Simulation summary

Compound	Space group	Functional	Lattice constant a [Å]	Lattice constant b [Å]	Lattice constant c [Å]	observed
CeSi	Pnma	DFT (PBEsol)	8.111	3.837	5.733	a = 8.3, b = 3.955, c = 5.952 Å (diffraction, on the paper's own axes)